DFT results

Formula & Symmetry & System & Functional & Remark & Result & experimental value \\
\hline
ordered Hf$_{0.5}$Ti$_{0.5}$O$_2$ & #12 & +1.6% biaxial strain in the (001) plane & rev-vdW-DF2 & - & calculated smallest direct gap 2.979 eV & - \\
TaW$_3$S$_8$ & #25 & - & r²SCAN+D3(BJ) & - & volume 18 Å³/atom & - \\
AlB$_5$N$_6$ & #38 & - & rev-vdW-DF2 & - & volume 10 Å³/atom & - \\
Cs$_4$SnS$_4$ & #215 & +1.5% uniaxial strain along [110] & PET-MAD-S 1.6 (machine-learned potential) & - & volume 39 Å³/atom & - \\
α-SnSe & - & - & DFT (PBE) & doubtful: it includes the strain energy of another functional's geometry & energy of formation -0.4 eV/atom & formation enthalpy = -94.1 kJ/mol, or -0.488 eV/atom (298 K) \\
W3MoSe8 & Pmm2 & +2% biaxial strain in the (010) plane, other dimensions held & GFN1-xTB (tight binding) & - & calculated smallest direct gap 1.369 eV & - \\
TiRuIr$_2$O$_8$ & #35 & - & SevenNet-0 (machine-learned potential) & - & volume 11 Å³/atom & - \\
TaWO$_5$ & #51 & - & DFT (r2SCAN) & doubtful: it includes the strain energy of another functional's geometry & energy of formation -2.5 eV/atom & - \\
Sr2RuNbO6 & I4/m & +1.6% biaxial strain in the (001) plane & revPBE & - & net moment 0.1 μB/atom & - \\
CoAg$_2$Cu & #10 & -1.6% biaxial strain in the (010) plane & EAM (force field) & - & energy relative to the unstrained cell 4.964 meV/atom; mean in-plane stress, positive in tension -3.392 GPa & - \\
LiGaO2 & Pna21 & +0.5% biaxial strain in the (010) plane & mBJ & - & mean electron mass 0.52 m_e & - \\
Al4PAs2Sb & R3m & +1% uniaxial strain along [0001] & PBE+D3(BJ) & - & calculated smallest direct gap 0.729 eV & - \\
MgCdZnTe3 & P3m1 & +1% biaxial strain in the (0001) plane, other dimensions held & DFT (PBE) & doubtful & static permittivity 11 & - \\
MgCd3Zn3O7 & Cm & - & revPBE+D3 & doubtful & hole mass (harmonic mean over directions) 0.379 m_e & - \\
LuAlO$_3$ & #160 & - & SevenNet-0 (machine-learned potential) & - & volume 11 Å³/atom & - \\
YbGePI & #160 & - & rev-vdW-DF2 & - & energy of formation -1.0 eV/atom & - \\
hcp Ag & #194 & - & DFT (PBE) & doubtful & mean Fermi velocity 12.70 10⁵ m/s & - \\
Pb$_2$ZrTiO$_6$ & #25 & +1.5% biaxial strain in the (001) plane & DFT (LDA) & doubtful: the cells may differ in a second way, such as a distortion that only some of them made, so their differences needn't come from the stated change & mean electron mass 0.32 m_e & - \\
FeSi-type RuSi & P213 & - & DFT (r2SCAN) & - & calculated band gap 0.3 eV & band gap = 0.26 eV (electrical transport) \\
Mg3ZnCd2S3Se3 & Cm & -1.5% uniaxial strain along [010] & DFT (PBE) & - & mean electron mass 0.17 m_e & - \\
Mg$_2$CdCaSe$_4$ & #8 & - & PBE+D3 & doubtful & hole mass (harmonic mean over directions) 1.505 m_e & - \\
CoAgSn$_8$ & #21 & - & SevenNet-l3i5 (machine-learned potential) & - & volume 25 Å³/atom & - \\
NiFe & #12 & -0.75% biaxial strain in the (001) plane & DFT (PBEsol) & - & longest distance from Fe to its first shell of neighbours 2.529 Å; strain normal to the (001) plane 0.708 % & - \\
WZrS$_4$ & #17 & - & MS2 & doubtful: it includes the strain energy of another functional's geometry & energy relative to the I-4 order -36.38 meV/atom & - \\
YNi$_2$B$_2$C & #139 & - & WC & - & density of states within about 0.2 eV of the Fermi level 0.498 states/eV per atom & - \\
Sn$_3$S$_2$Te & #139 & on the lattice of Pb3S2Te & DFT (LDA) & - & mean distance to the nearest neighbour 2.876 Å; mean distance from the Sn site to its 6 nearest neighbours 3.023 Å & - \\
K2AgAs & P63/mmc & - & DFT (PBEsol) & without LO-TO splitting & top optical phonon 154 cm-1 & - \\
La$_4$NiOS$_6$ & #186 & - & HSEsol & - & calculated band gap 2.5 eV & - \\
PbGe$_2$Si$_5$ & #160 & - & SevenNet-0 (machine-learned potential) & - & energy of formation 0.2 eV/atom & - \\
CaPbTi2O6 & P4mm & +1.5% uniaxial strain along [110] & MACE-MPA-0 (machine-learned potential) & - & volume 14 Å³/atom & - \\
ordered Hf$_{0.75}$Zr$_{0.25}$O$_2$ & #38 & +0.8% uniaxial strain along [100] & optB88-vdW & - & mean electron mass 0.96 m_e & - \\
GeSi$_2$N$_4$ & #11 & +2.4% uniaxial strain along [001], other dimensions held & DFT (PBE) & - & mean distance to the nearest neighbour 1.771 Å; shortest distance from Si to its first shell of neighbours 1.751 Å; longest distance from Si to its first shell of neighbours 1.774 Å & - \\